[B3LYP] D024 Pd3Hf: formation energy = -0.98 eV per atom; vs measured: formation enthalpy = -354 kJ/mol
[vdW-DF2] W2BiErO9 (Pnma): lattice constant a = 32.742 Å, lattice constant b = 5.787 Å, lattice constant c = 4.018 Å; vs measured: a = 32.112, b = 5.64, c = 3.958 Å (293 K, diffraction, on the paper's own axes)
[AM05] MoAg2I4O14 (C2/c): volume = 14.7 Å³ per atom; vs measured: volume = 14.80 Å³/atom (293 K, diffraction)
[GGA-PBE] CuCa2O3 (Immm): calculated least direct gap = 0.48 eV
[vdW-DF3-opt2] rock-salt NbC (Fm-3m): elastic constant C33 = 695 GPa, elastic constant C44 = 171 GPa, elastic constant C66 = 171 GPa; vs measured: C44 = 150 GPa (rock salt, single crystal)
[RPA] InBr (Cmcm), on the r2SCAN+rVV10 structure: formation energy = -0.78 eV per atom; vs measured: formation enthalpy = -173.8 kJ/mol (298 K)
[HSE] zinc-blende BeS (F-43m): calculated least direct gap = 6.81 eV
[PBE0] B1 PrAs: lattice constant a = 6.082 Å; vs measured: a = 6 Å (NaCl type (B1))